DFT results

[PBEsol] (010)-oriented Pd₂Ta surface in Immm, #71, 9.6 Å thick film: DOS near E_F (about ±0.2 eV) = 0.795 states/eV per atom
[mTASK] ilmenite TiNiO₃ (remark: not the ground state): maximum local spin moment = 1.724 μB; vs expt.: ordered moment 2.25 μB (for Ni)
[PBEsol] FrTl3I4 in Cmmm, Pb substituting for Tl (site 1 of 2), 1 in 12: theoretical largest energy gap near the Fermi level = 2.276 eV, theoretical energy of the lowest unoccupied state relative to the highest occupied state = 0.000 eV
[r2SCAN] Fr2AsCl5 in I4mm, neutral Fr vacancy, 32-atom cell: mean radial shift ⟨Δr⟩ of the defect's first neighbours (negative if inward) = 0.056 Å, largest displacement of a host atom = 0.157 Å
[HSE06] Ca₄GeTe₂S₃ in C2, #5: E_form = -1.63 eV/atom
[PBEsol] Ti₂ZrHfSi₈ in Pm, #6: DOS near E_F (about ±0.4 eV) = 0.276 states/eV per atom
[PBEsol] (010)-oriented GaInNAs surface in Cm, #8, 5.5 Å thick film: E_vac − E_CBM = 4.43 eV
[HSE06] TiBi2FeO6 in R3, neutral O vacancy (4-fold site), 30-atom cell, from the pure elements: E_f = 3.81 eV
[HSE06+D3(BJ)] Bi₂Sb₂S₃Se₃ in Pmc2₁, #26, nanosheet, 1L: average electron effective mass = 0.16 m_e
[PBEsol0] delafossite CuLaO₂: median energy of optical transitions = 9.119 eV
[r2SCAN] In₆Se₃S₂ in C2/m, #12, neutral In vacancy (next to 3 S), 33 atoms/cell: mean radial shift ⟨Δr⟩ of the defect's first neighbours (negative if inward) = 0.206 Å, largest displacement of a host atom = 0.336 Å
[r2SCAN] Ru₂Sc₃Mg in P4/mmm, #123: a-axis length = 3.247 Å, cell parameter along the c axis = 10.77 Å, density = 5.283 g/cm3, avg. NN distance r_NN = 2.818 Å, mean bond length at the Sc site for 4-fold coordination = 2.747 Å